epsilon-InSe / rSCAN / mean electron mass: 0.10 electron masses [measured: InSe (phase not stated): electron mass 0.143 m_e]
β-NiMn (110), film 8.3 angstroms in thickness / PBEsol / net moment: 2.18 μB per atom
CaFe₂P₂ (100) [I4/mmm, no. 139], film 3.8 angstroms in thickness / LDA / theoretical band gap: 0.00 eV
C49 HfSi₂ (001), film 3.7 angstroms in thickness / PW91 (remark: doubtful: it includes the strain energy of another functional's geometry) / surface energy: 1.59 J/m²
MgTiO₃ (001) [C2/m, no. 12], film 19.1 angstroms in thickness / PBE (remark: doubtful: it includes the strain energy of another functional's geometry) / surface energy: 0.62 J/m²
ordered Si₁.₅Ge₀.₅C (100) [I4̄m2, no. 119], film 9.8 angstroms in thickness / PBEsol / work function: 4.54 eV
CuAu-ordered AlGaN2 [P-4m2] / rev-vdW-DF2 / shear modulus (Hill average): 109.2 GPa / Young's modulus (Hill average): 273.1 GPa / Poisson's ratio (Hill average): 0.250 / longitudinal speed of sound in a polycrystal: 8.418 km/s / transverse speed of sound in a polycrystal: 4.858 km/s / elastic Debye temperature: 717.9 K
delafossite CuInO₂, point defect Si_In, substituted fraction x = 1/7 / r2SCAN+rVV10 / substitution energy: -1.18 eV
ordered Hf₀.₅Zr₀.₅O₂ (100) [C2/m, no. 12], film 5.9 angstroms in thickness / MACE-MPA-0 (machine-learned potential) (remark: doubtful: the cells may differ in a second way, such as a distortion that only some of them made, so their differences needn't come from the stated change) / surface energy: 0.70 J/m²
AlVC₂ (112̄0) [R3m, no. 160], film 9.8 angstroms in thickness / PBEsol / mean distance to the nearest neighbour: 1.870 Å / distance between the film's outermost nuclei: 8.251 Å / shortest distance between two atoms: 1.771 Å
RbTlGa₂Se₂Te₂ [F222, no. 22] / MACE-MPA-0 (machine-learned potential) / energy of mixing from TlGaSeTe and RbGaSeTe in the Fmmm structure: 2.882 meV/atom
BiSbTe2 [P3m1], neutral Te vacancy (site 1 of 6), 36-atom cell, from the pure elements / PET-OMat-S+D3(BJ) (machine-learned potential) / defect formation energy: 1.49 eV
Ca₄P₂O [I4/mmm, no. 139] / r2SCAN+rVV10 / volume: 21.4 Å³ per atom
ordered AlP₀.₅As₀.₅ [R3m, no. 160] / AM05 / hole mass (harmonic mean over directions): 0.281 m_e
In3P2Sb [I-4m2], (100) surface, 4.3 Å film / PBE / theoretical band gap: 1.10 eV
C₃Si₃N₈ [Pm, no. 6], neutral point defect Si_C (site 1 of 3), 42-atom simulation cell, with respect to the elemental phases / PBE+D3(BJ) (remark: doubtful: it includes the strain energy of another functional's geometry) / defect formation energy: -4.03 eV
CuPt-ordered GaAlAs2 [R3m], (11-20) surface, 4.1 Å film / HSE06 / theoretical band gap: 2.46 eV
AgInTe2 [R3m], (11-20) surface, 9.3 Å film / PBEsol / electron affinity: 4.43 eV
orthorhombic LaTaO₄ (010), film 7.5 angstroms in thickness / SevenNet-0 (machine-learned potential) / surface energy: 0.71 J/m²
Ag₂Au₃Bi [R32, no. 155] / PET-OMat-S (machine-learned potential) / bulk modulus: 93 GPa
Si₄C₃Ge [Pmm2, no. 25], point defect Al_Si (next to 2 C), substituted fraction x = 1/16 / r2SCAN / lattice constant a: 3.121 Å / lattice constant b: 6.751 Å / lattice constant c: 4.686 Å / mean distance from the doped site to its 2 nearest neighbours: 2.010 Å / change in volume per atom: -0.034 %
MgGeN2 [P3m1] / PBEsol (remark: doubtful: the gap is so narrow that the bands may be crossed or inverted) / theoretical band gap: 0.14 eV [measured: MgGeN2 (Pna21): band gap 4.28 eV (film, optical transmittance)]
IrCu2Al3 [Cmmm] / PBEsol / lattice constant a: 4.205 Å / lattice constant b: 12.55 Å / lattice constant c: 2.971 Å / density: 8.476 g/cm³ / mean distance to the nearest neighbour: 2.554 Å / shortest distance between two atoms: 2.549 Å
ordered Sr₀.₅Ca₁.₅PbTiO₆ [P4̄, no. 81] / PBEsol (remark: doubtful: the cell and its end members may not have kept one structure) / energy of mixing from Sr2PbTiO6 and Ca2PbTiO6 in the I4/m structure: 1.870 meV/atom